First-principles data

Formula & Symmetry & System & Theory & Remark & Calculated band-gap energy [eV] & lab value \\
\hline
Gd1.5Bi0.5Sn2O7 & Fd-3m & randomly mixed alloy & HSE06 & The cell didn't keep the structure that is given, since the atoms of one kind of site moved 0.09 Å together, so its values are those of a distorted form & 4.51 & - \\
Ca0.375La0.625VO3 & Pnma & random alloy & HSE06 & - & 1.54 & - \\
Hg0.743Zn0.257Te & F-43m & randomly mixed alloy & HSE06 & - & 0.47 & - \\
LuGdO3 & Ia-3 & random alloy & HSE06 & - & 5.18 & - \\
Ag0.312Cu2.688PS4 & Pmn21 & randomly mixed alloy & HSE06 & - & 2.29 & - \\
Bi2CoMnO6 & C2/c & - & r2SCAN+U & - & 1.30 & - \\
U3Si2C2 & I4/mmm & - & r²SCAN & - & 0.00 & - \\
Ba6RhIn & C2/m & - & r2SCAN+rVV10 & - & 0.00 & - \\
La2Cu2O5 & C2/c & - & r²SCAN & - & 0.71 & - \\
In2V0.75Ti0.25O5 & Pna21 & random alloy & HSE06 & - & 2.15 & - \\
Zn0.364Cd0.636S & F-43m & randomly mixed alloy & HSE06 & - & 2.43 & - \\
AgAl0.125Ga0.875Se2 & I-42d & randomly mixed alloy & HSE06 & - & 1.50 & - \\
ordered Hf0.25Zr0.75O2 & I-42m & - & r²SCAN & - & 4.72 & - \\
Ca2FePtO6 & P21/c & - & r²SCAN & - & 0.00 & - \\
lithia & Pnma & - & r²SCAN & - & 6.58 & Li2O (Fm-3m): band gap = 8.0 eV \\
MgTaBiO6 & P42/mnm & randomly mixed alloy & HSE06 & - & 2.34 & - \\
ZnFeSnO4 & Imma & - & r²SCAN & - & 0.00 & - \\
K2NiF4-type Sr2FeO4 & - & - & r2SCAN+U & - & 0.00 & - \\
dichromium phosphide & P-62m & - & r²SCAN & - & 0.00 & - \\
lutetium(III) bromide & R-3 & - & r2SCAN+rVV10 & - & 4.44 & - \\
PaHCl2 & R3m & - & r2SCAN+rVV10 & - & 0.00 & - \\
Ni0.125Cu0.875WO4 & P2/c & randomly mixed alloy & HSE06 & The cell didn't keep the structure that is given, since it was strained by 6%, so its values are those of a distorted form & 3.17 & - \\
Zn0.633Sn0.367O & P63mc & randomly mixed alloy & HSE06 & The cell didn't keep the structure that is given, since its atoms moved up to 1.8 Å from their sites, the atoms of one kind of site moved 0.42 Å together and it was strained by 6%, so its values are those of a distorted form & 1.90 & - \\
Zr0.75Ru0.25O2 & P21/c & randomly mixed alloy & HSE06 & - & 1.92 & - \\